Compound; Space group; Case; Theory; ΔHf [eV per atom]; lab value
Magnéli phase V8O15; -; -; r²SCAN; -2.66; formation enthalpy -5490 kJ/mol (powder, 298.15 K, combustion calorimetry)
Al1 Cu1 Mg1 O3; R3m; -; r²SCAN; -2.40; -
La2 O5 Zn2; Pnma; -; r²SCAN; -2.72; -
As6 Sn5; R3m; -; r²SCAN; 0.00; -
Sr2ZnWO6; P21/c; -; r²SCAN; -2.71; -
As2 Mo1 Nb1 S4; P2_1/m; -; r²SCAN; -0.79; -
Ca3 Ga3 Ge2 O14 Sb1; P321; -; GGA-PBEsol; -2.21; -
Ni3GeTe2; R3m; no spin; r²SCAN; -0.25; -